- GaZn2Ni3 (P4/mmm), (110) slab, 5.9 Å slab: LDA theoretical Eg 0.00 eV
- AlBAs2, (11-20)-oriented slab, approx. thickness: 9 Å, orientation: {110} (parent cubic basis): HSE06 theoretical Eg 1.07 eV
- Pb5Se2Te3 (C2/m): revPBE theoretical Eg 0.55 eV
- ordered Sc0.5Al0.5N (P3m1): HSE06 theoretical Eg 4.58 eV
- ordered Sn0.5Si0.5O2 (P321): HSE06 theoretical Eg 4.09 eV
- AlGaInAs3 (P3m1), (11-20) slab, 8.1 Å slab: HSE06@PBE theoretical Eg 1.69 eV
- In2TeSe (Cm), sheet, 1 layer: r2SCAN+D3(BJ) theoretical Eg 1.85 eV
- orthorhombic ferrous disulfide: HSE06 theoretical Eg 2.14 eV
- antiferrodistortive strontium titanium trioxide: rev-vdW-DF2 theoretical Eg 1.99 eV; vs experiment: band gap = 3.22 eV (perovskite, single crystal, 8 K, photoluminescence)
- FeB-type hafnium monosilicide, (100) slab, 13.6 Å slab: WC theoretical Eg 0.00 eV
- Ca2Ti2MnO8 (C2/m), (110) surface, 10.4 Å film: optB88-vdW theoretical Eg 1.76 eV
- rhombohedral nickel sulphide, (11-20) slab, 4.7 Å slab: PBE theoretical Eg 0.00 eV; vs experiment: bulk NiS (hexagonal NiAs-type, low-temperature phase, P63/mmc): band gap = 0.15 eV (single crystal, optical reflectivity)
- nickel monoaluminide (R-3m), (11-20) slab, 8.2 Å slab: LDA theoretical Eg 0.00 eV; vs experiment: bulk NiAl (CsCl structure, Pm-3m): band gap = 0 eV (metallic, no gap)
- α-cristobalite silicon(IV) oxide (P41212), (001) slab, 5.3 Å slab: HSE06 theoretical Eg 5.09 eV; vs experiment: bulk SiO2 (quartz, P3121): band gap = 9.0 eV (approximate)
- barium monosulfide (P63/mmc): PBE theoretical Eg 2.34 eV; vs experiment: BaS (rock salt, Fm-3m): band gap = 3.8 eV
- rock salt lithium chloride: HSE06@PBE theoretical Eg 7.68 eV; vs experiment: band gap = 9.5 eV (approximate, exciton absorption not clearly separated, optical absorption)